Calculated properties

- rock-salt ScN [#225]: LAK isotropic shear modulus μ (Hill approximation) 170.0 GPa, Young's modulus E in the Hill approximation 404.8 GPa, C11 420.6 GPa, C12 116.6 GPa, C44 183.2 GPa, VRH Poisson's ratio 0.191
- rutile WO₂ [#136]: DFT-PBEsol D(E) averaged from about 0.2 eV below to about 0.2 eV above E_F 0.297 states/eV per atom
- (110) tetragonal ordered Rb₀.₅Na₀.₅Cl₀.₅I₀.₅ surface [#99], 12.9-Å-thick slab: SCAN ionization energy 6.01 eV
- cubic ordered ZnTe₀.₂₅Se₀.₇₅ [#215]: DFT (LDA) electron effective mass m* 0.08 m₀
- orthorhombic ordered In₀.₇₅Al₀.₂₅Sb [#25]: AM05 V/N 33.6 Å³ per atom
- monoclinic Sc₂Ti₂O₇ [#12]: DFT-PBEsol calculated E_gap 3.65 eV
- rhombohedral GaAlO₃ [#161]: RPBE calculated E_gap 4.05 eV; vs measured: GaAlO3 (alloy, R-3c): band gap 6.45 eV (film, XPS energy-loss onset)
- cubic SnSe₂ [#227]: PET-MAD-S 1.6 (machine-learned potential) bulk modulus K 39 GPa
- cubic HgReO₃ [#221], In on the Re site (In_Re), 1 out of 8: DFT-PBEsol D(E) averaged from about 0.4 eV below to about 0.4 eV above E_F 0.513 states/eV per atom
- MnNiAs [F-43m], (110) surface, 10.0 Å film: DFT-r2SCAN total magnetic moment per atom 1.35 μ_B/atom
- (100) tetragonal BaLiTeF surface [#129], 4.5-Å-thick slab: DFT-PBE calculated minimum direct band gap 2.170 eV
- rhombohedral Fe₃Co [#166], Ni on the Co site (Ni_Co), x_Ni = 12.5%: DFT-PBEsol D(E) averaged from about 0.4 eV below to about 0.4 eV above E_F 0.855 states/eV per atom, electron spin polarization in an energy window around E_F -12.32 %, total spin magnetic moment of the cell 71.04 Bohr magnetons, maximum local spin moment 2.416 Bohr magnetons
- monoclinic ordered PbHf₀.₂Ti₀.₈O₃ [#8], neutral antisite Ti on the Pb sublattice (Ti_Pb) (site 2 of 5), 25-atom supercell: DFT-r2SCAN (remark: doubtful: the moment doesn't fit the electron count, so bands are partly filled on this k-mesh) total spin magnetic moment of the cell 1.579 Bohr magnetons, maximum local spin moment 1.108 Bohr magnetons
- (110) cubic RbAu surface [#221], 11.9-Å-thick slab: vdW-DF-C09 calculated E_gap 0.26 eV
- trigonal Co₂NiSi₆ [#164], Zn on the Co site (Zn_Co), 1 out of 8: DFT (LDA) D(E) averaged from about 0.4 eV below to about 0.4 eV above E_F 0.186 states/eV per atom
- MgZnPI [P3m1], (11-20) surface, 4.3 Å film: DFT-HSE06 CBM depth below vacuum 2.96 eV